When Zr6IrPd (I4/mmm) is calculated with PET-OMat-S (machine-learned potential) (remark: without LO-TO splitting), the highest Γ-point phonon frequency is 197 1/cm.

We ran mTASK on BaMgSF2 (P4mm, #99) (remark: doubtful) and found that its hole effective mass (harmonic mean over directions) is 0.900 m₀.

When Rb2CdF4 (I4/mmm, #139) ((001) plane strained biaxially by +0.8%) is calculated with HSEsol, the theoretical E_gap is 5.81 eV.

When Ti3WAl4 (C2/m, #12) is calculated with DFT (LDA), the density of electronic states g(E) within roughly 0.2 eV on either side of the Fermi level is 0.719 states/eV per atom.

When Sr2Sb2O2S3 (C2/m, #12) ((001) plane strained biaxially by -1.2%) is calculated with PBEsol+D3, the theoretical minimum direct band gap is 1.125 eV. When unstrained Sr2Sb2O2S3 (P21/c) is measured, the band gap is 2.44 eV (powder, diffuse reflectance).

We ran MACE-MPA-0 (machine-learned potential) on Au6LiAg (Cmmm, #65) (-0.75% uniaxial strain parallel to [010]) and found that its strain energy per atom is 0.135 meV atom⁻¹ and its uniaxial tensile stress (negative in compression) is -0.323 GPa.

When Nb5Pt (Cmmm, #65) is calculated with DFT-PBEsol (remark: without LO-TO splitting), the highest Γ-point phonon frequency is 245 1/cm.

We ran DFT-PBEsol on AuGaS2 (I-42d, #122) (at the lattice parameters of AgGaS2) (remark: without LO-TO splitting) and found that its highest Γ-point phonon frequency is 354 1/cm.

When BSiAsN4 (R3, #146) is calculated with PET-OMat-S (machine-learned potential), the mean atomic volume is 13.2 Å³/atom.

We ran DFT-PBEsol on Ti3NbZn2 (P4/mmm, #123) and found that its resistivity ρ at 300 K is 48.7 micro-ohm cm.

We ran optB86b-vdW on ordered Na0.5Li0.5AuPbTe2 (P2, #3) and found that its mean atomic volume is 30.0 Å³/atom.

When ordered Ag2ZrSe1.5S1.5 (Cm, #8) is calculated with DFT-PBEsol (remark: without LO-TO splitting), the highest Γ-point phonon frequency is 347 1/cm.

We ran DFT-PBEsol on Cd3In2O6 (R3m, #160) and found that its K0 is 126 GPa.

When Rb3BAs2 (C2/c) is calculated with DFT-PBEsol (remark: without LO-TO splitting), the highest Γ-point phonon frequency is 973 1/cm.

When HfCo3Zn2 (P4/mmm, #123) (at the lattice parameters of VCo3Zn2) is calculated with HSEsol, the density of electronic states g(E) within roughly 0.2 eV on either side of the Fermi level is 0.300 states/eV per atom.

We ran DFT-r2SCAN on PdPt2Bi2 (R-3m, #166) ((0001) plane strained biaxially by -1%) and found that its theoretical E_gap is 0.00 eV.